rhombohedral Bi2Se3 (R-3m), +3% biaxial strain in the (0001) plane / GFN1-xTB (tight binding) (remark: without LO-TO splitting) / highest phonon wavenumber at q = 0 (without LO–TO splitting): 198 1/cm; vs expt.: unstrained Bi2Se3 (R-3m): highest zone-centre phonon 173 cm⁻¹ (Raman)
cubic LiMgPtSn (F-43m) / revPBE / DOS near EF (about ±0.2 eV): 0.280 states/eV per atom / mean carrier speed at the Fermi energy: 9.503 10⁵ m/s